First-principles data

r²SCAN run on KAg2SbS4 (space group No. 121) finished: volume per atom = 25 Å^3/atom [observed: volume 25.01 Å³/atom (diffraction)]
HSE run on brucite Mg(OH)2 (space group P-3m1) finished: volume per atom = 8 Å^3/atom [observed: volume 8.15 Å³/atom (diffraction)]
r²SCAN run on cubic CsPbCl3 (space group Pm-3m) finished: volume per atom = 37 Å^3/atom [observed: volume 35.22 Å³/atom (diffraction)]
MS2 run on orthorhombic perovskite strontium zirconate (space group No. 62) finished: volume per atom = 14 Å^3/atom [observed: volume 13.79 Å³/atom (diffraction)]